Simulation summary

Calculations on Y7Ni5In6Ge3 (P-6) with DFT-r2SCAN yield a volume of 21 Å³/atom. Calculations on Na2U2PuSe6 (C2/m) with r2SCAN+rVV10 yield a volume of 28 Å³/atom. Calculations on monoclinic YAu5 (Cm) with DFT-r2SCAN yield a volume of 19 Å³/atom. With r2SCAN+rVV10, we obtain for rhombohedral CsScTe2 (R-3m) a volume of 35 Å³/atom. Calculations on hexagonal Sc3Pd2Ag3 (P-62m) with DFT-r2SCAN yield a volume of 19 Å³/atom. With DFT-r2SCAN, we obtain for orthorhombic BaMg6Sn6 (Immm) a volume of 26 Å³/atom. With r2SCAN+rVV10, we obtain for hexagonal CsY2InSe4 (P-6m2) a volume of 30 Å³/atom. With r2SCAN+rVV10, we obtain for AgNpCl6 (R-3) a volume of 26 Å³/atom. Calculations on monoclinic Li3Bi2PuS6 (C2/m) with DFT-r2SCAN yield a volume of 22 Å³/atom. With r2SCAN+rVV10, we obtain for orthorhombic Ca3BiP (Pnma) a volume of 31 Å³/atom. Calculations on tetragonal Sc4AgZn3 (P4/mmm) with DFT-r2SCAN yield a volume of 19 Å³/atom. Calculations on tetragonal Sr2NiPd4Ga3 (P-4m2) with DFT-r2SCAN yield a volume of 19 Å³/atom. With r2SCAN+rVV10, we obtain for tetragonal KFeAs (P4/nmm) a volume of 22 Å³/atom. With DFT-r2SCAN, we obtain for orthorhombic VW2Ir3 (Pmmm) a volume of 14 Å³/atom. Experiment gives C4H12N2O10P2V2 (P21/c) a volume of 9.08 Å³/atom (293 K, diffraction). With r2SCAN+U+rVV10, we obtain for C4H12N2O10P2V2 (P21/c) a volume of 9 Å³/atom. With DFT-r2SCAN, we obtain for cubic YMgZnGa (F-43m) a volume of 20 Å³/atom.